Computed values

cubic silver(I) arsenate (Ag3AsO4) (P-43n) by HISS -> V/N 15 Å3/atom; vs experimental value: volume = 14.31 Å³/atom (diffraction)
tetragonal BrClF2Sr2 (P4mm) by M11 -> computed minimum direct band gap 11.75 eV
TaMo3Ni2 (Fmm2) by r2SCAN -> wavenumber of the lowest-lying optical phonon at the Brillouin zone centre (negative if imaginary) 105.3 cm^-1
rhombohedral As6Ga5In3P2 (R3m), biaxial ε∥ = +1.6%, (0001) plane by r2SCAN -> lattice constant a 4.149 angstrom, c-axis lattice parameter 79.85 angstrom, density 5.040 g/cc, mean nearest-neighbour (NN) spacing 2.480 angstrom, smallest first-neighbour distance of indium 2.558 angstrom, maximum first-shell bond length around indium 2.641 angstrom
tetragonal C6Ti3WZr2 (P4/mmm) by PET-MAD-S 1.6 (machine-learned potential) (remark: without LO-TO splitting) -> maximum zone-center phonon frequency (no LO-TO splitting) 679 cm^-1
Cu3Zn2Al (Cmmm) by HSE03 -> computed energy gap 0.0 eV
orthorhombic AlAsGaInP2 (C222_1) by HSE06 -> Γ-point frequency of the computational cell's topmost phonon branch 428.1 cm^-1, mixing enthalpy with respect to I-4m2 In2GaAsP2 and I-4m2 Al2GaAsP2 0.112 meV atom⁻¹
tetragonal Au4Pt5 (I4/mmm) by SCAN -> computed energy gap 0.0 eV
hexagonal ordered GaTe0.5S0.5 (P6_3mc), biaxial ε∥ = +2.4%, (0001) plane by r2SCAN+D4 -> computed minimum direct band gap 0.937 eV
trigonal LuO6Y3 (P3m1) by vdW-DF2 -> computed energy gap 4.2 eV
YSc2In3Te6 (C2/m) by PBEsol -> formation enthalpy -0.9 eV atom⁻¹
orthorhombic AlC4Hf2Ti (Pmmm) by HSE06 -> density of states within about 0.2 eV of the Fermi energy 0.301 states/eV per atom
orthorhombic Br2CaClK (Cmcm) by LDA -> θD from elastic constants 223.3 K
RbGaSbH (P3m1) by r2SCAN -> formation enthalpy -0.4 eV atom⁻¹
orthorhombic Cl4CsKLi2 (Cmmm) by MACE-MPA-0 (machine-learned potential) -> Γ-point frequency of the computational cell's topmost phonon branch 199.9 cm^-1
corundum-type V2O3 (R-3c) by TASK -> density of states within about 0.4 eV of the Fermi energy 0.612 states/eV per atom, spin polarisation of the electronic states near the Fermi level 100 %, max. atomic spin moment ms 2.047 Bohr magnetons; vs experimental value: ordered moment = 1.2 μB (for V)